First-principles data

[DFT (r2SCAN)] rock-salt potassium iodide: cell parameter a = 7.090 angstrom; vs experimental value: a = 7.05 Å (298 K)
[DFT (PBE)] SrCrO4 (space group P21/c): E_f = -2.42 eV per atom; vs experimental value: formation enthalpy -1435 kJ/mol (monoclinic)
[rev-vdW-DF2] Pt2Nd (space group Fd-3m, No. 227): E_f = -1.07 eV per atom; vs experimental value: formation enthalpy -293.8 kJ/mol (powder, direct synthesis calorimetry)
[r2SCAN0] foordite (tin niobate): calculated lowest direct bandgap = 3.56 eV
[r2SCANh] Sb2O5 (antimony pentoxide) (space group C2/c, No. 15): average volume per atom = 11.4 Å³/atom; vs experimental value: volume 11.37 Å³/atom (diffraction)
[r2SCAN0] full-Heusler GaVCo2: Co spin magnetic moment ms = 1.86 μB, V spin magnetic moment ms = 1.25 μB
[vdW-DF3-opt2, Reuss's bound, as under hydrostatic pressure] Ba2YCu4O8 (Y-124) (space group Cmmm, No. 65): bulk modulus K = 113 GPa; vs experimental value: bulk modulus 118 GPa (powder, neutron diffraction)
[B3LYP] alpha-BaZn2As2 (space group Pnma): calculated Eg = 1.28 eV; vs experimental value: BaZn2As2 (tetragonal ThCr2Si2-type (beta), I4/mmm): band gap 0.23 eV (ceramic, four-probe dc conductivity)
[rev-vdW-DF2] B1 sodium iodide: vL = 2.84 km s⁻¹, shear sound velocity = 1.62 km s⁻¹, θ_Debye = 165 K; vs experimental value: longitudinal speed of sound 2.72 km/s (298 K), transverse speed of sound 1.518 km/s (NaCl structure, polycrystal, derived from elastic constants and density, VRH average), Debye temperature 164 K (cubic, single crystal)
[DFT (r2SCAN)] Sr2YTaO6 (strontium yttrium tantalate) (space group P2_1/c, No. 14) (remark: of the electrons alone, at long wavelengths): refr. index = 2.01, optical birefringence = 0.00999
[vdW-DF2] Hf3Si2 (space group P4/mbm, No. 127): average volume per atom = 19.0 Å³/atom
[PBE0] 1:2 ordered perovskite barium magnesium niobate: E_f = -3.05 eV per atom
[revTPSS] CoB (cobalt monoboride) (space group Pnma, No. 62): cell parameter a = 5.083 angstrom, b = 3.042 angstrom, c = 3.885 angstrom; vs experimental value: a = 5.25, b = 3.042, c = 3.956 Å (powder X-ray diffraction, on the paper's own axes)
[DFT (r2SCAN)] h-yttrium indium oxide, geometry optimized at the r²SCAN-D4 level (remark: of the electrons alone, at long wavelengths): refr. index = 2.01, optical birefringence = 0.0274
[SCAN] alpha-molybdenum disilicide (space group I4/mmm, No. 139): average volume per atom = 13.3 Å³/atom; vs experimental value: volume 13.42 Å³/atom (diffraction)
[r2SCAN+D4] cubic silicon hexaboride: cell parameter a = 4.117 angstrom; vs experimental value: a = 4.13 Å (diffraction)
[DFT (PBE)] ThBa3Se7 (space group Imm2, No. 44): E_f = -1.66 eV per atom
[BLYP] Pb2RbBr5 (space group I4/mcm, No. 140): E_f = -1.20 eV per atom
[revPBE] PbO-type iron telluride: Fe spin magnetic moment ms = 2.55 μB; vs experimental value: ordered moment 2 μB (for Fe)
[PBE0] CrC6O6 (space group Pnma): calculated Eg = 5.76 eV
[PBE+D3] γ-CsPbI3 (space group Pnma): cell parameter a = 9.010 angstrom, b = 12.479 angstrom, c = 8.397 angstrom; vs experimental value: a = 8.864, b = 12.484, c = 8.578 Å (295 K, diffraction, on the paper's own axes)
[r2SCAN+D4] chalcopyrite copper indium sulfide: cell parameter a = 5.498 angstrom, c = 11.098 angstrom; vs experimental value: a = 5.51 Å (chalcopyrite)
[MACE-MPA-0 (a learned potential that was trained on PBE), at its own relaxed structure and not DFT's] AlB2-type terbium diboride: E_f = -0.55 eV per atom
[BLYP] V4Ba3O13 (space group C2/c, No. 15) (remark: it relaxed far from the starting structure): average volume per atom = 18.4 Å³/atom; vs experimental value: volume 16.68 Å³/atom (diffraction)
[hybrid DFT (HSE06)] AuCdCsS2 (space group Cmme, No. 67): E_f = -0.82 eV per atom
[DFT (PBEsol)] ErFeO3 orthoferrite: optical dielectric constant = 16.1
[vdW-DF2] zinc-blende boron nitride: average volume per atom = 6.1 Å³/atom; vs experimental value: volume 5.91 Å³/atom (diffraction)
[DFT-LDA] chalcopyrite FeAgSe2: E_f = -0.03 eV per atom
[r2SCANh] HoRh (space group Pm-3m) (remark: 4f moments left out): total magnetic moment per atom = 0.00 μB/atom
[r2SCANh] C15 Ni2Sc: cell parameter a = 6.842 angstrom; vs experimental value: a = 6.926 Å (C15 Cu2Mg type)
[r2SCAN+D4] W2BiEuO9 (space group Pnma, No. 62): cell parameter a = 32.270 angstrom, b = 5.647 angstrom, c = 3.983 angstrom; vs experimental value: a = 32.295, b = 5.652, c = 3.985 Å (293 K, diffraction, on the paper's own axes)
[LAK] SrLiBO3 (space group P2_1/c, No. 14): average volume per atom = 11.9 Å³/atom; vs experimental value: volume 11.64 Å³/atom (diffraction)